DFT results

Q: What does OFR2 give for Ir₃Pd₃Ge₂Si (space group Amm2)?
A: The average volume per atom is 15 A^3/atom.

Q: What does PET-OMat-S (machine-learned potential) give for Sc₂PdZn (space group P4/mmm)?
A: The average volume per atom is 19 A^3/atom.

Task: estimate the r²SCAN result for HfIrCu (space group Cmcm) (-1.5% biaxial strain in the (010) plane).
Answer: average volume per atom 16 A^3/atom

Task: estimate the PET-OMat-S (machine-learned potential) result for ZnIn₂ (space group I4/mcm).
Answer: average volume per atom 23 A^3/atom

Task: estimate the r²SCAN result for barium sulfide (BaS) (space group R3m).
Answer: average volume per atom 33 A^3/atom
Experimentally, BaS (Fm-3m) has a volume of 32.58 Å³/atom (diffraction).

Q: What does r2SCAN+D3(BJ) give for Hf₂Sn₂Se₃S₅ (space group Cm)?
A: The average volume per atom is 24 A^3/atom.

Q: What does GGA-PBEsol give for Ca2SrHf2O7 (space group I4/mmm)?
A: The average volume per atom is 14 A^3/atom.

Task: estimate the PET-OMat-S (machine-learned potential) result for La₂MnSn (space group R3m) (remark: not the ground state).
Answer: average volume per atom 28 A^3/atom